{"compound": "bismuth bromide", "space_group": "Cmcm, #63", "method": "r2SCAN+D4", "formation energy [eV per atom]": -0.74, "experiment": "BiBr3 (P21/c): formation enthalpy = -276 kJ/mol, or -0.715 eV/atom (298 K)"}
{"compound": "AlGaPt", "space_group": "F-43m, #216", "method": "r²SCAN", "lowest plasma frequency of any direction [eV]": 8.39, "highest plasma frequency of any direction [eV]": 8.39, "root-mean-square Fermi velocity [10⁵ m/s]": 11.31, "resistivity times mean free path [10⁻¹⁶ Ω m²]": 8.1, "resistivity times mean free path, along the best axis [10⁻¹⁶ Ω m²]": 8.1, "resistivity times mean free path, along the worst axis [10⁻¹⁶ Ω m²]": 8.1}
{"compound": "potassium iodate", "space_group": "Cm, #8", "method": "r2SCAN+rVV10", "density [g/cm³]": 4.15, "energy above competing phases [meV/atom]": -99, "cohesive energy [eV/atom]": 3.23, "experiment": "KIO3 (monoclinic): density = 3.93 g/cm³ (305 K)"}
{"compound": "MgNaBN2", "space_group": "I-4m2, #119", "method": "HSE06", "calculated least direct gap [eV]": 3.83}
{"compound": "Bi4Pd3K", "space_group": "P-3m1, #164", "method": "r2SCAN+rVV10, from the Fermi surface", "mean plasma frequency [eV]": 4.03}
{"compound": "Tc3As7", "space_group": "Im-3m, #229", "method": "r²SCAN", "formation energy [eV per atom]": -0.23}
{"compound": "rubidium indium diselenide", "space_group": "I4/mcm, #140", "method": "HSE06", "calculated least direct gap [eV]": 2.71}
{"compound": "PdAsSe", "space_group": "P213, #198", "method": "PBEsol", "coherence length without defects [nm]": 452, "product of λ and the phonons' mean square energy [meV²]": 164, "London penetration depth without defects [nm]": 64, "logarithmic mean energy of the phonons that couple [meV]": 15.6}
{"compound": "YKGeS4", "space_group": "P21, #4", "method": "r2SCAN+rVV10", "magnetic moment [μB per atom]": 0.00}
{"compound": "Au2Pd", "space_group": "C2/m, #12", "method": "r²SCAN", "calculated band gap [eV]": 0.00}
{"compound": "InNO2Cl2", "space_group": "Cmcm, #63", "method": "the Bethe-Salpeter equation (on r2SCAN's bands)", "binding energy of the lowest singlet exciton by the Bethe-Salpeter equation [eV]": 3.514, "separation of the first bright exciton from the lowest singlet [meV]": 2703, "height of the lowest singlet exciton above the lowest triplet [meV]": 1173.8}
{"compound": "HgInGa3", "space_group": "I4mm", "method": "r²SCAN", "volume [Å³ per atom]": 21.6}
{"compound": "NiTaHf2H4", "space_group": "P4/mmm, #123", "method": "r²SCAN", "volume [Å³ per atom]": 10.1}
{"compound": "AcAsO4", "space_group": "I41/a, #88", "method": "r2SCAN, averaged at 300 K", "mean hole mass [mₑ]": 5.94}
{"compound": "Nb4BaO6", "space_group": "P4/mmm, #123", "method": "r²SCAN", "calculated band gap [eV]": 0.00}
{"compound": "In2PtBa", "space_group": "Cmcm, #63", "method": "r²SCAN", "formation energy [eV per atom]": -0.78}
{"compound": "WZnO2Cl4", "space_group": "I-4m2, #119", "method": "HSE06", "calculated band gap [eV]": 1.48}
{"compound": "PbFCl-type calcium hydride chloride", "space_group": "P4/nmm, #129", "method": "the Bethe-Salpeter equation (on r2SCAN's bands)", "binding energy of the lowest singlet exciton by the Bethe-Salpeter equation [eV]": 0.533, "height of the first bright exciton above the lowest singlet [meV]": 0.000, "separation of the lowest singlet from the first that isn't dark [meV]": 0.000, "total oscillator strength of the first bright exciton [per nm³]": 0.96, "best-polarised oscillator strength of the first bright exciton [per nm³]": 2.9, "height of the lowest singlet exciton above the lowest triplet [meV]": 397.9}
{"compound": "cadmium tetraphosphide", "space_group": "P21/c, #14", "method": "HSE06", "formation energy [eV per atom]": -0.13}
{"compound": "Cu2MnP2", "space_group": "P-4m2, #115", "method": "r²SCAN", "density [g/cm³]": 5.11, "energy above competing phases [meV/atom]": 109, "cohesive energy [eV/atom]": 3.75, "states at Fermi level [per eV per atom]": 0.29}
{"compound": "LiMg2F5", "space_group": "C2/m", "method": "r2SCAN+U", "magnetic moment [μB per atom]": 0.00}
{"compound": "rock-salt silver(II) oxide", "method": "r2SCAN+rVV10", "formation energy [eV per atom]": -0.09, "experiment": "AgO (P21/c): formation enthalpy = -12 kJ/mol (at 298 K)"}
{"compound": "InRbH2", "space_group": "Cmcm, #63", "method": "r²SCAN", "formation energy [eV per atom]": -0.24}
{"compound": "Bi3S4", "space_group": "P21/m", "method": "r²SCAN", "formation energy [eV per atom]": -0.29}